double perovskite Ba2FeMoO6: theory against experiment

Lattice constant a: calculated: PBE+U 8.131 Å; DFT (PBE) 8.131 Å; r2SCAN meta-GGA 8.069 Å; DFT (PBEsol) 8.043 Å | lab: 8.06 Å (double perovskite); 8.069 Å (diffraction); 8.075 Å (298 K); 8.07 Å (cubic double perovskite)
Volume: calculated: r2SCAN meta-GGA 13.12 Å³/atom; PET-OMat-S (machine-learned potential) 13.94 Å³/atom; DFT (PBEsol) 12.95 Å³/atom; r2SCAN+U 13.47 Å³/atom; mBEEF 13.24 Å³/atom; RPBE 13.85 Å³/atom; MACE-MPA-0 (machine-learned potential) 13.82 Å³/atom; DFT (PBE) 13.44 Å³/atom; PBE+U 13.44 Å³/atom; SevenNet-0 (machine-learned potential) 14.05 Å³/atom | lab: 13.13 Å³/atom (diffraction)
Net moment: calculated: mBEEF 0.4 μB/atom; rSCAN 0.4 μB/atom; DFT (PBE) 0.4 μB/atom; DFT (PBEsol) 0.4 μB/atom; r2SCAN+U 0 μB/atom; SOGGA 0.4 μB/atom; DFT-LDA 0.4 μB/atom; vdW-DF-cx 0.4 μB/atom; PBE+U 0.4 μB/atom; r2SCAN meta-GGA 0.4 μB/atom; r2SCAN+SOC 0.4 μB/atom; RPBE 0.4 μB/atom; LAK 0.4 μB/atom; MS2 0.005 μB/atom | lab: 0.3 μB (saturation moment per atom, double perovskite, polycrystal, high-field value, low temperature, SQUID magnetometry); 0.39 μB/atom (give or take 0.1, with Fe on 1.5% of the Mo sites, at 5 K, by SQUID magnetometry, on a polycrystal); 0.37 μB (saturation moment per atom, polycrystal, 8 K, SQUID magnetometry)